{"formula": "chalcopyrite LiInS₂", "sg": "#122", "xc": "r²SCAN, quasi-harmonic to first order", "r2SCAN-calculated average linear thermal expansivity at T = 300 K [ppm/K]": 10.2, "r²SCAN mean coefficient of linear thermal expansion (CLTE) between 300 and 1000 K [ppm/K]": 12.0, "average Grüneisen parameter at 300 K (r2SCAN)": 0.75, "α_a (300 K, r2SCAN) [ppm/K]": 14.2, "α_b (300 K, r2SCAN) [ppm/K]": 14.2, "coefficient of linear thermal expansion parallel to c at 300 K from DFT with the r2SCAN functional [ppm/K]": 2.3, "experimental value": "LiInS2 (orthorhombic wurtzite-type (beta-NaFeO2 type), Pna21): linear thermal expansion coefficient = 16.4 10⁻⁶/K (single crystal, along b, 293 K, absolute interferometric dilatometry), linear thermal expansion coefficient = 9 10⁻⁶/K (single crystal, along a, 293 K, absolute interferometric dilatometry), linear thermal expansion coefficient = 6.8 10⁻⁶/K (single crystal, along c, 293 K, absolute interferometric dilatometry)"}
{"formula": "Cs2RbAu3P2", "sg": "R-3m", "xc": "r²SCAN+rVV10", "static dielectric constant": 12.4}